{"compound": "orthorhombic BaZnInGa2 intermetallic", "space_group": "Imm2, No. 44", "method": "PET-OMAD-S (machine-learned potential)", "average volume per atom [Å³ per atom]": 23}
{"compound": "half-Heusler LuNiSb", "space_group": "F-43m", "method": "PET-OMat-S (machine-learned potential)", "average volume per atom [Å³ per atom]": 20, "experiment": "volume 20.04 Å³/atom (diffraction)"}
{"compound": "rhombohedral LaCuF6 (lanthanum copper fluoride)", "space_group": "R-3, No. 148", "method": "LDA+U", "magnetization M [Bohr magnetons per atom]": 0.2}
{"compound": "hexagonal Nb4GeC3", "space_group": "P6_3/mmc, No. 194", "method": "TM", "remark": "doubtful: it includes the strain energy of another functional's geometry", "heat of formation [eV atom⁻¹]": -0.7}
{"compound": "rhombohedral WTl3O3F3", "space_group": "R3, No. 146", "system": "at 2 GPa", "method": "SevenNet-0 (machine-learned potential)", "average volume per atom [Å³ per atom]": 18}
{"compound": "orthorhombic Co6PdRu intermetallic", "space_group": "Pmm2, No. 25", "method": "r2SCAN-L", "heat of formation [eV atom⁻¹]": 0.1}
{"compound": "tetragonal Ta2Cr intermetallic", "space_group": "I4/mmm, No. 139", "method": "r2SCAN meta-GGA", "C13 [GPa]": 160.9, "C33 [GPa]": 331.7, "ν_VRH": 0.423, "longitudinal sound speed in the polycrystalline material [km s⁻¹]": 4.285, "polycrystalline transverse sound velocity [km s⁻¹]": 1.568, "Debye temperature from elastic constants [K]": 211.2}
{"compound": "rhombohedral LaCu2Ga intermetallic", "space_group": "R-3m, No. 166", "method": "AM05", "heat of formation [eV atom⁻¹]": -0.3}
{"compound": "Na2ZnMnCl6", "space_group": "R3", "method": "GGA-PBEsol", "calculated VBM–CBM gap [eV]": 1.8}
{"compound": "cubic V6RuCo intermetallic", "space_group": "Pm-3, No. 200", "method": "rev-vdW-DF2", "N(E) within ~0.2 eV of EF [states/eV per atom]": 0.898}
{"compound": "monoclinic AgZnAlSe3 (silver zinc aluminum selenide)", "space_group": "Cc, No. 9", "method": "GAM", "effective mass of electrons [m0]": 0.13}
{"compound": "rhombohedral ordered LiMg0.5Zn0.5N", "space_group": "R3m, No. 160", "method": "HSE06 hybrid DFT", "calculated VBM–CBM gap [eV]": 2.6}